Simulation summary

| formula | space group | system | functional | remark | calculated VBM–CBM gap [eV] | experiment |
|---|---|---|---|---|---|---|
| bismuth oxyselenide | I4/mmm | - | GW (G₀W₀@PBE) | - | 1.11 | - |
| AlB$_3$N$_4$ | P$\bar{6}$m2 | pressurized to 4 GPa | HSE06 hybrid DFT | - | 3.40 | - |
| CrNbN$_2$ | R$\bar{3}$m | pressurized to 15 GPa | r2SCAN meta-GGA | doubtful: it relaxed to a cell whose proportions differ from the given one's by over 8% | 0.00 | - |
| monoclinic indium germanate | - | +2.4% uniaxial strain parallel to [001] | HSEsol | - | 3.64 | unstrained In2Ge2O7 (C2/m): band gap = 4.43 eV |
| cubic spinel cadmium indate | - | -1% isotropic strain within the (110) plane | HSE06@PBE | - | 2.31 | - |
| GaBP2 | P-6m2 | - | r2SCAN+SOC | - | 0.38 | - |
| In2GaAlN4 | P3m1 | P3m1 order with 30% unlike pairs | HSE06@PBE | - | 1.51 | - |
| BaPbTi$_2$O$_6$ | Pmm2 | - | HSE06 hybrid DFT | - | 3.62 | - |
| TaSeS | P$\bar{6}$m2 | - | rev-vdW-DF2 | - | 0.00 | TaSeS (phase not stated): band gap = 0 eV (a metal, no gap) |
| Cu4S2SeTe | R3m | - | GGA-PBEsol | - | 0.00 | - |
| cubic zirconium dioxide | Fm$\bar{3}$m | - | r2SCAN+rVV10 | - | 3.86 | band gap = 5.8 eV (cubic fluorite, indirect) |
| La$_2$ScTiO$_6$ | P4/mmm | pressurized to 4 GPa | GGA-PBE | - | 0.00 | - |
| cubic PbVO3 | Pm-3m | no spin | r2SCAN meta-GGA | - | 0.00 | - |
| ordered Cd$_{0.5}$Zn$_{0.5}$Sb$_2$ | F222 | - | r2SCAN meta-GGA | - | 0.18 | - |
| Fe2PCl | P4mm | +2% uniaxial strain along [110], other dimensions held | DFT-LDA | - | 0.00 | - |
| NiBi$_2$SnO$_6$ | R3 | - | PBE+U | - | 2.57 | - |
| beta-strontium bromide | - | - | PW91 | - | 4.35 | - |
| Ga$_5$Al$_3$Se$_6$S$_2$ | P3m1 | +2% isotropic strain within the (0001) plane | HSE06@PBE | - | 1.32 | - |
| BaSrLaRuO$_6$ | R3 | -4.5% isotropic strain within the (0001) plane | HSE06@PBE | - | 2.23 | - |
| Pb$_5$HgS$_6$ | P$\bar{6}$m2 | - | r2SCAN meta-GGA | - | 0.42 | - |
| PbHfH6 | R-3m | on the lattice of BaHfH6 | GGA-PBEsol | - | 0.00 | - |
| RbCuTe | P4/nmm | -0.5% isotropic strain within the (001) plane | PBE+SOC | - | 0.39 | - |
| Li2O | Fm-3m | at 3 GPa | GW (G₀W₀@PBEsol) | - | 7.45 | Li2O (Fm-3m) at ambient pressure: optical gap = 6.6 eV (optical absorption) |
| ordered GaSe$_{0.75}$S$_{0.25}$ | P3m1 | shear strain of +1.2% between the [11$\bar{2}$0] and [0001] directions | SCAN | - | 1.36 | - |